We ran PBE+D3(BJ) on a 2D slab of monoclinic HfSSe (Cm) (2L) and found that its ionization energy is 5.67 eV.
We ran DFT-PBEsol on cubic SrTiO3 (Pm-3m) and found that its average high-frequency dielectric constant is 6.357, its mean long-wavelength refractive index is 2.521 and its optical anisotropy Δn (ne − no) is 0.000. As measured, it has an electronic permittivity of 5.1 (cubic perovskite, single crystal, ellipsometry) and a refractive index of 2.409 (single crystal, at 589 nm, Verneuil boule). As measured, SrTiO3 (phase not stated) has a size of the birefringence of 0.0024 (single crystal, fully 18O-substituted, approximate low-temperature maximum, under 1.40 kV/cm along [110], rotating analyzer).
We ran DFT-PBEsol on orthorhombic Ga2AlAs3 (Imm2) and found that its a-axis length is 4.027 Å, its lattice parameter b is 12.07 Å and its c-axis length is 5.678 Å.
When rhombohedral Fe4CoNi2 (0001) (R-3m) (11.5 Å thin film) is calculated with DFT-PBE, the nearest-neighbor distance averaged over all atoms is 2.370 Å, the distance between the top and bottom atomic planes of the slab is 10.30 Å and the minimum interatomic distance is 2.313 Å.
When orthorhombic ordered W0.5Mo0.5Si2 (Cmme) is calculated with rev-vdW-DF2, the DOS within ~0.4 eV of EF is 0.122 states/eV per atom.
We ran PBE+D3 on Mg2Ge2C2SeS (Fmm2) and found that its enthalpy of mixing ΔH_mix from the Pmm2 end members MgGeCS and MgGeCSe is 2.146 meV/atom.
When tetragonal MnSi2 (I4/mcm) is calculated with r²SCAN+rVV10, the DOS within ~0.4 eV of EF is 0.524 states/eV per atom.
We ran DFT-r2SCAN on an O-on-N substitution (O_N) in gamma-Ge3N4 (site fraction 1/16) and found that its calculated largest spacing between adjacent energy levels near the Fermi level is 2.124 eV and its calculated gap between the highest occupied and lowest unoccupied levels is 0.000 eV.
We ran DFT-PBEsol on an Au-on-Cd substitution (Au_Cd) in hexagonal CaCdGeP2 (P6_3mc) (site fraction 1/6) and found that its calculated gap between the highest occupied and lowest unoccupied levels is 0.000 eV.
We ran PET-OMAD-S (machine-learned potential) on orthorhombic YSc3InN5 (Imm2) and found that its G_VRH is 123.7 GPa, its modulus of elasticity (Hill average) is 303.4 GPa, its Poisson's ratio (Voigt–Reuss–Hill average) is 0.226, its longitudinal acoustic velocity (polycrystalline average) is 7.886 km s⁻¹, its shear sound speed (polycrystalline) is 4.691 km s⁻¹ and its θD from the mean sound velocity is 674.1 K.
We ran DFT-PBEsol on a Zn-on-Al substitution (Zn_Al) in trigonal ordered Ga0.75Al0.25N (P3m1) (+3% biaxial strain in the (0001) plane, 1/4 doping) and found that its a-axis length is 3.260 Å, its c-axis length is 10.16 Å, its average distance from the impurity site to the 4 nearest atoms is 2.039 Å and its ΔV_atom/V_atom is 0.369 %.
We ran DFT-PBEsol on monoclinic ordered Sn0.5Ge0.5O2 (001) (P2_1/c) (9.8 Å thin film) and found that its surface energy σ is 1.44 J m⁻².